C3GeSi4 (P-43m) / r2SCAN / volume per atom: 13 A^3/atom
CoSiN2 (P63/mmc) / HSE06 / volume per atom: 10 A^3/atom
HfPdPtZn (I-4m2) / PBEsol / volume per atom: 16 A^3/atom
AgNa2O2Rb (Pnnm) / vdW-DF3-opt2 / volume per atom: 19 A^3/atom
B7P2As3Sb2 (R3m), +1.2% biaxial strain in the (11-20) plane / PET-MAD-S 1.6 (machine-learned potential) / volume per atom: 15 A^3/atom
GeHf2 (I4/mcm) / HSE06 / volume per atom: 19 A^3/atom
In4AlPAs4 (Imm2), +1% uniaxial strain along [100] / HSE06 / volume per atom: 27 A^3/atom
AsNb3 (Pm-3n) / PBEsol / volume per atom: 16 A^3/atom [observed: AsNb3 (P42/n): volume 17.22 Å³/atom (diffraction)]
La2MgY (P4/mmm) / LDA / volume per atom: 31 A^3/atom
Ag2GeHgS2Te2 (C2), under uniaxial strain of -3% in the [010] direction / PBEsol / volume per atom: 26 A^3/atom
BaHBrCl (Pm) / r2SCAN+D4 / volume per atom: 27 A^3/atom
Rh2AgCu3 (P4/mmm) / r2SCAN / volume per atom: 13 A^3/atom
B4P3Sb (Amm2) / PBEsol / volume per atom: 13 A^3/atom
La4Zn (I4/mmm) / r2SCAN / volume per atom: 33 A^3/atom
Br4Cs3Rb (Cmmm), under uniaxial strain of +3% in the [001] direction / PBEsol / volume per atom: 45 A^3/atom
NTi2Zn MAX phase, under uniaxial strain of +2.4% in the [1-100] direction / r2SCAN+rVV10 / volume per atom: 13 A^3/atom